{"formula": "FePt2Ni9", "sg": "P4/mmm", "case": "Ga substituting for Pt, 1 in 8", "xc": "DFT (PBEsol)", "DOS near EF (about ±0.4 eV) [states/eV per atom]": 1.238, "DOS spin polarization near EF [%]": -47.99, "total magnetic moment per cell [Bohr magnetons]": 35.14, "largest atomic spin magnetic moment [Bohr magnetons]": 2.879}
{"formula": "Sr2CaAs2O8", "sg": "R-3m", "xc": "r2SCAN meta-GGA", "c33 [GPa]": 226.6, "c44 [GPa]": 33.27, "ν_VRH": 0.303, "vL (polycrystal) [km s⁻¹]": 5.803, "shear sound speed (polycrystalline) [km s⁻¹]": 3.083, "elastic-constant Debye temperature TD [K]": 429.2}
{"formula": "intermetallic RhPt2Al3", "sg": "P4/mmm, #123", "case": "(110) surface plane, 6.2 Å thin film", "xc": "HSE06 hybrid DFT", "WF [eV]": 5.0}
{"formula": "MgMn4O8", "sg": "C2", "case": "N substituting for O (site 4 of 4), 1 in 16", "xc": "r2SCAN meta-GGA", "remark": "doubtful: it includes the strain energy of another functional's geometry", "ΔE_sub [eV]": 4.0}
{"formula": "niobium vanadium boride (NbVB)", "sg": "I4/mmm, #139", "case": "point defect v_B^0, 30-atom simulation cell", "xc": "HSE06 hybrid DFT", "DOS near EF (about ±0.4 eV) [states/eV per atom]": 0.378}
{"formula": "Ca2O2Cl3", "sg": "C2/m, #12", "case": "(010) surface plane, 4.0 Å thin film", "xc": "DFT (PBEsol)", "DOS near EF (about ±0.2 eV) [states/eV per atom]": 0.780}
{"formula": "Ta2BSe2", "case": "point defect Te_Se in a sheet, 1 of 14 replaced", "xc": "r2SCAN meta-GGA", "remark": "doubtful", "WF [eV]": 5.3}
{"formula": "magnesium copper oxide (MgCu2O4)", "sg": "Imma, #74", "case": "point defect Mg_Cu^0 (6-fold site), 28-atom simulation cell", "xc": "r2SCAN meta-GGA", "remark": "doubtful", "DOS near EF (about ±0.4 eV) [states/eV per atom]": 0.452, "DOS spin polarization near EF [%]": -56.21, "total magnetic moment per cell [Bohr magnetons]": 5.083, "largest atomic spin magnetic moment [Bohr magnetons]": 0.760}
{"formula": "In3Ga2N5", "sg": "Imm2", "xc": "DSH", "calculated widest DOS gap near the Fermi level EF [eV]": 1.298, "calculated energy gap between occupied and unoccupied states [eV]": 1.298}
{"formula": "FrK2As", "sg": "Fm-3m", "case": "(110) surface, 5.9 Å film", "xc": "PET-MAD-S 1.6 (machine-learned potential)", "surface formation energy [J/m²]": 0.1}
{"formula": "Ba2Se3", "sg": "Cmc21", "case": "(010) surface, 8.8 Å film", "xc": "HSE06 hybrid DFT", "calculated Eg^dir [eV]": 2.367}
{"formula": "zirconium ruthenium iodide (ZrRuI6)", "sg": "P31m, #157", "case": "point defect Sc_Zr, 1 of 6 replaced", "xc": "PET-OMat-S (machine-learned potential)", "remark": "doubtful: it includes the strain energy of another functional's geometry", "ΔE_sub [eV]": -0.5}
{"formula": "tantalum cobalt silicide (Ta4CoSi)", "sg": "I422, #97", "case": "(100) surface plane, 9.2 Å thin film", "xc": "HSE06 hybrid DFT", "DOS near EF (about ±0.2 eV) [states/eV per atom]": 0.524}
{"formula": "SrPd3P", "sg": "C2/m", "case": "Au substituting for Pd (12-fold site), 1 in 18", "xc": "r2SCAN+SOC", "DOS near EF (about ±0.4 eV) [states/eV per atom]": 0.389}
{"formula": "intermetallic Y2ScIn2", "sg": "P4/mbm, #127", "xc": "BEEF-vdW", "calculated energy band gap [eV]": 0.0}
{"formula": "yttrium zinc manganese oxide (Y2ZnMnO6)", "sg": "C2/m, #12", "xc": "HSE06 hybrid DFT", "calculated widest DOS gap near the Fermi level EF [eV]": 3.420, "calculated energy gap between occupied and unoccupied states [eV]": 3.420, "largest atomic spin magnetic moment [Bohr magnetons]": 2.745}
{"formula": "intermetallic Mn2Ga5", "sg": "P4/mbm, #127", "xc": "r2SCAN meta-GGA", "cell volume per atom [Å³/atom]": 15, "experiment": "volume = 15.19 Å³/atom (293 K, diffraction)"}
{"formula": "copper lead telluride (Cu2PbTe3)", "sg": "Cm, #8", "xc": "HSE06 hybrid DFT", "DOS near EF (about ±0.4 eV) [states/eV per atom]": 0.338}
{"formula": "intermetallic PtNi2CuAl4", "sg": "P4mm, #99", "case": "point defect Cd_Al (next to 6 Al and 8 Ni), 1 of 16 replaced", "xc": "PET-MAD-S 1.6 (machine-learned potential)", "ΔE_sub [eV]": 1.5}
{"formula": "indium gallium aluminum phosphide (InGa3Al3P7)", "sg": "R3m, #160", "case": "point defect V_Ga^0 (site 2 of 3), 42-atom simulation cell", "xc": "r2SCAN+rVV10", "remark": "doubtful", "total magnetic moment per cell [Bohr magnetons]": 1}
{"formula": "Ti2GaC", "sg": "R-3m", "case": "neutral C-on-Ga antisite, 64-atom cell, from the pure elements", "xc": "r2SCAN+SOC", "energy of formation [eV]": 3.5}
{"formula": "intermetallic HfAuAl", "sg": "P-62m, #189", "case": "(10-10) surface plane, 5.8 Å thin film", "xc": "HSE06 hybrid DFT", "calculated energy band gap [eV]": 0.0}
{"formula": "lanthanum cobalt nickel phosphide (LaCoNiP2)", "sg": "I-4m2, #119", "xc": "DFT (PBEsol)", "remark": "without LO-TO splitting", "highest-frequency Γ mode without LO–TO splitting [cm⁻¹]": 352}
{"formula": "intermetallic Ru2Ni3Al5", "sg": "Cmmm, #65", "xc": "HSE06 hybrid DFT", "calculated energy band gap [eV]": 0.0}